Calculated properties

MgZrAuAg in F-43m by HISS+SOC => calculated band gap 0.0 eV
CN in Pnnm, orthorhombic, -1.5% biaxial strain in the (010) plane by TPSS => calculated band gap 4.3 eV
ZrTi in Pmma, orthorhombic by HSE06 => calculated band gap 0.0 eV
ZnHg2Be2S5 in I-4m2, tetragonal, -3.6% uniaxial strain along [110] by HSE06 => calculated band gap 2.0 eV
Sr2TaNO3 in Cmcm, -3.6% biaxial strain in the (010) plane, other dimensions held by PBEsol => calculated band gap 0.8 eV
chalcostibite copper antimony disulphide, -1.6% biaxial strain in the (001) plane by DD-r2SCANH => calculated band gap 1.7 eV [expt.: CuSbS2 (Pnma): band gap 1.5 eV (direct, p-type)]
Pb4Sn2SeSTe4 in C2 by HSE06 => calculated band gap 0.5 eV
Al2ZnSiP4 in I-42m, tetragonal, on the lattice of ZnGa2SiP4 by B3LYP+SOC => calculated band gap 2.9 eV
Ba3SrN4Br2 in P1, on the lattice of Ba3SrN4I2 by rev-vdW-DF2 => calculated band gap 0.0 eV
GaCuZr in F-43m, cubic by HSE06 => calculated band gap 0.0 eV
TaCa2N3 in C2/c, monoclinic by HSE06 => calculated band gap 2.3 eV
wurtzite CdTe in P63mc, +1% biaxial strain in the (11-20) plane by TASK => calculated band gap 1.9 eV [expt.: CdTe (P63mc): band gap 1.47 eV (film, UV-Vis absorption)]
CuTiZr4 in P4/mmm, tetragonal by HSEsol => calculated band gap 0.0 eV
hafnium germanate (HfGeO4) in Pmn21, orthorhombic by PBEsol => calculated band gap 2.1 eV
GeSi4 in R-3m, rhombohedral by LDA => calculated band gap 0.5 eV [expt.: Si0.8Ge0.2 (alloy, amorphous): optical gap 1.62 eV (film, hydrogenated (a-Si1-xGex:H), glow discharge)]
AuV8 in I4/mmm, tetragonal, +2% biaxial strain in the (001) plane by HSE12 => calculated band gap 0.0 eV
B-vanadia in C2/c, monoclinic by HSE06 => calculated band gap 2.6 eV [expt.: V2O5 (Pmmn): band gap 2.1 eV]
CdHfSc2C in P4/mmm, tetragonal by HSE06 => calculated band gap 0.0 eV
AgH4MoNSe4 in I-4, tetragonal, on the lattice of AgH4MoNS4 by HSE06+D3 => calculated band gap 1.5 eV
Zn4HgS5 in I-4, tetragonal, -0.8% biaxial strain in the (001) plane by HSE06 => calculated band gap 2.6 eV
strontium hexafluorogermanate (SrGeF6) in Fm-3m, cubic by HSE06 (remark: doubtful: two programs disagree under PBEsol) => calculated band gap 8.7 eV
Ga3InP2As2 in Cm, monoclinic by DSH => calculated band gap 1.8 eV
HgNa3F6 in R3, rhombohedral, at 8 GPa by r2SCAN (remark: doubtful: a missing or small moment may come from starting with too little spin, or none) => calculated band gap 0.0 eV
BiBaO2I in I4mm, tetragonal, +6.75% shear strain between [100] and [001] by HSE06 => calculated band gap 2.9 eV